Calculated properties

Formula; Space group; lab value; Theory; Volume per atom [Å³ per atom]
hexagonal ordered Sr0.6Ca0.4O; P6_3/mmc; -; r2SCAN; 15.7
monoclinic Ba4Bi2O9; P2_1/c; -; r2SCAN; 17.4
tetragonal cupric oxide; P4_2/mmc; CuO (C2/c): volume = 10.11 Å³/atom (diffraction); r2SCAN; 10.8
monoclinic Ag3Sn6As; P2_1/m; -; r2SCAN; 29.2
trigonal Nb2V5Cu3; P3m1; -; r2SCAN; 14.1
hexagonal YTi3N5; P6_3/mmc; -; r2SCAN; 11.4
rhombohedral AgGeSb2; R-3m; -; r²SCAN+rVV10; 25.6
Cr2GeO5; P-3m1; -; r²SCAN+U; 10.9
rhombohedral magnesium nitride; R-3c; -; r2SCAN; 12.0
hexagonal Li8AgBi3; P6_3/mcm; -; r²SCAN+rVV10; 21.0
triclinic CuZr2MoN4; P1; -; r2SCAN; 12.3
PdCu2Sb2; C2/m; -; r²SCAN+rVV10; 18.6
triclinic Mn2VTe5; P-1; -; r²SCAN+rVV10; 25.6
triclinic Cu2ZrO5; P-1; -; r2SCAN; 10.6
monoclinic Ga2SiS5; Pc; -; r²SCAN+rVV10; 21.5
cubic Nb3Tc; Fm-3m; -; r2SCAN; 16.8
rhombohedral Co3Cu5; R-3m; -; r2SCAN; 11.3
Nb6BiSb; Pm-3; -; r2SCAN; 18.8
monoclinic CuAsF5; Cc; -; r²SCAN+rVV10; 13.2
orthorhombic NdTiTe3; Pnma; -; r²SCAN+rVV10; 29.1
trigonal K4InTi4SbTe8; P3m1; -; PBEsol; 29.6
LiIrS2; P-3m1; -; r²SCANh; 15.8
triclinic BaHgGe2O6; P-1; -; r2SCAN; 16.1
monoclinic CaSn(CO3)2; P2_1/c; -; r2SCAN; 14.0
orthorhombic Li5NbP3; Imm2; -; r2SCAN; 17.1
rhombohedral Cs2Zn3Sn2; R-3m; -; r2SCAN; 45.7
hexagonal Ru3Rh; P6_3/mmc; -; r2SCAN; 13.6
Ba3P4; Fdd2; volume = 29.74 Å³/atom (diffraction); r2SCAN; 30.4
ScGa4N5; Pmn21; -; r2SCAN; 11.5
cubic TiSi2N4; Fd-3m; -; r2SCAN; 9.2
tetragonal ScW; P4/nmm; -; r2SCAN; 20.3
Cd3Be2O5; Pm; -; r2SCAN; 10.7